Computed values

[DFT-PBEsol] ordered Mg0.6Zn0.4Se (space group I-4m2, tetragonal), +1% uniaxial strain parallel to [110]: atomic volume = 24.6 Å³ per atom
[DFT (r2SCAN)] Ti2Co (space group I4/mcm): atomic volume = 14.7 Å³ per atom [measured: Ti2Co (Fd-3m): volume 12.70 Å³/atom (diffraction)]
[DFT-PBEsol] NbCo2Cu (space group Fm-3m), -0.75% biaxial strain in the (001) plane: atomic volume = 12.0 Å³ per atom
[mBEEF] ordered Ga0.5Al0.5N (space group R-3m, rhombohedral), under an applied pressure of 1.5 GPa: atomic volume = 8.7 Å³ per atom
[r²SCAN+rVV10] Ni5InTe (space group P4/mmm, tetragonal): atomic volume = 13.8 Å³ per atom
[r²SCAN+rVV10+SOC] LiSc2In (space group Cmcm): atomic volume = 21.3 Å³ per atom
[hybrid DFT (HSE06)] Li2CdSnSe2Te2 (space group C2): atomic volume = 29.3 Å³ per atom
[DFT-PBEsol] ordered GaSe0.75S1.25 (space group P1, triclinic): atomic volume = 22.5 Å³ per atom
[DFT-PBEsol] KTl2TaO4 (space group Cm), -0.5% biaxial strain in the (001) plane: atomic volume = 20.8 Å³ per atom
[DFT (LDA)] W2CuNi (space group P4/mmm): atomic volume = 13.0 Å³ per atom
[PET-MAD-S 1.6 (machine-learned potential)] Zn4Hg2Se4TeS (space group Cm): atomic volume = 25.3 Å³ per atom
[DFT-PBEsol] ordered ZnS0.25Te0.75 (space group R3m, rhombohedral): atomic volume = 25.7 Å³ per atom
[hybrid DFT (HSE06)] 1T-palladium diselenide (space group P-3m1, trigonal), under an applied pressure of 15 GPa: atomic volume = 17.1 Å³ per atom [measured: PdSe2 (Pbca) at ambient pressure: volume 21.20 Å³/atom (diffraction)]
[optB88-vdW] TiTaN2 (space group P-3m1, trigonal): atomic volume = 10.4 Å³ per atom
[DFT (r2SCAN)] Hf3TaN (space group Pm-3m): atomic volume = 17.5 Å³ per atom
[OFR2] MoRu3 (space group Pmm2): atomic volume = 13.9 Å³ per atom
[DFT-PBEsol] Ba2AlAu (space group Amm2, orthorhombic): atomic volume = 33.7 Å³ per atom
[DFT-PBEsol] Zn2Ga2O5 (space group R3m, rhombohedral), (10-10) in-plane biaxial strain of +3%: atomic volume = 11.2 Å³ per atom
[hybrid DFT (HSE06)] Sn3Ge4C (space group P3m1, trigonal), under an applied pressure of 3 GPa: atomic volume = 23.0 Å³ per atom
[HSE06+D3(BJ)] LuBiO2I2 (space group P4mm): atomic volume = 22.4 Å³ per atom
[DFT (r2SCAN)] MnAl (manganese aluminum) (space group Pm-3m, cubic), (111) in-plane biaxial strain of +1%: atomic volume = 14.3 Å³ per atom
[DFT (r2SCAN)] Sc2ZrS4 (space group Cmmm, orthorhombic): atomic volume = 19.8 Å³ per atom
[PBEsol+U] CuScSe2 (space group I-42d, tetragonal): atomic volume = 23.9 Å³ per atom
[DFT-PBEsol] K2RbErI6 (space group R3, rhombohedral): atomic volume = 47.5 Å³ per atom
[DFT (r2SCAN)] Co2PtNi (space group I4/mmm), -2% biaxial strain in the (100) plane: atomic volume = 12.0 Å³ per atom
[DFT (r2SCAN)] Ir2SbAsSe2 (space group P2_1, monoclinic), -2.25% uniaxial strain parallel to [001]: atomic volume = 18.7 Å³ per atom
[MACE-MPA-0 (machine-learned potential)] TiTaMnPt (space group F-43m, cubic): atomic volume = 15.2 Å³ per atom
[PET-OMAD-S (machine-learned potential)] Pb2SnS3 (space group P-3m1, trigonal): atomic volume = 25.0 Å³ per atom
[DFT (r2SCAN)] luzonite-type In0.25Ga0.75N, +1% uniaxial strain parallel to [110]: atomic volume = 12.5 Å³ per atom
[r²SCAN+rVV10] V2Ni2GeSi (space group P4mm): atomic volume = 12.4 Å³ per atom
[hybrid DFT (HSE06)] LiHfPtTl (space group F-43m): atomic volume = 17.1 Å³ per atom
[BLYP] NbMoN (space group P4/nmm, tetragonal), (001) in-plane biaxial strain of -1%: atomic volume = 12.9 Å³ per atom